First-principles data

Na2GeTeO6 (R3) | hybrid DFT (HSE06) | calculated lowest direct bandgap 5.08 eV
NiCo3Fe2O8 (#12) | DFT (r2SCAN) | crystallographic density Dx 5.79 g cm⁻³ | energy above the convex hull of competing phases 45 meV per atom | atomization energy per atom 5.06 eV/atom
VNiGe (#62) | DFT-PBE | crystallographic density Dx 7.68 g cm⁻³ | energy above the convex hull of competing phases -4 meV per atom | atomization energy per atom 4.96 eV/atom | DOS at EF 0.95 per eV per atom
Sc3Ni9In4 (#221) | DFT (r2SCAN) | shear modulus of elasticity 51.4 GPa | tensile modulus 137 GPa
Ba4CuO5 (P21/m) | DFT (r2SCAN) | volume 21 Å3/atom
FeI3 (ferric iodide) (#12) | r2SCAN+rVV10 | formation energy -0.3 eV/atom
EuCu4Al8 (#139) | DFT (r2SCAN) | formation energy -0.3 eV/atom
CoMnO2 (#14) | r2SCAN+U | volume 13 Å3/atom
LiLa2RuO6 (#14) | DFT-PBEsol | volume 12 Å3/atom; vs experimental value: volume 12.20 Å³/atom (diffraction)
RaFe4S7 (P1) | DFT (r2SCAN) | calculated lowest direct bandgap 0.94 eV
ThCl2F2 (#141) | DFT (r2SCAN) | shear modulus of elasticity 29 GPa | tensile modulus 77 GPa
Mg2MnRuGe2 (#129) | DFT (r2SCAN) | maximum local moment m_max 3.66 μ_B | net magnetization 0.00 T | abs(P(EF)) 0.0 % | E(lowest non-FM order) − E(FM) -180 meV per magnetic atom